Simulation summary

When YLF (No. 141) (temperature: 300) is calculated with hybrid DFT (HSE06), the highest principal lattice thermal conductivity at 300 K from the Peierls–Boltzmann equation with the HSE06 hybrid functional is 4.90 W/mK, the Tr(κL)/3 of the isotope-pure crystal at 300 K from the phonon Boltzmann equation with HSE06 is 4.61 W/mK, the four-phonon scattering rate normalized to the total rate for heat-carrying phonons at 300 K (BTE at the HSE06 level) is 20.0 %, the phonon mean free path at 50% cumulative lattice thermal conductivity at 300 K (BTE, HSE06) is 20.8 nm, the a-axis lattice thermal conductivity at 300 K (BTE, HSE06) is 4.90 W/mK and the b-axis lattice thermal conductivity at 300 K (HSE06, phonon BTE) is 4.90 W/mK. Experiment gives LiYF4 (I41/a) a thermal conductivity of 5.8 W/(m K) (in the basal plane, 300 K, quoted from Popov and Fedorov).
We ran DFT (r2SCAN) on gadolinium titanium niobate (No. 33) and found that its shear modulus μ is 92 GPa and its Young's modulus of elasticity is 237 GPa.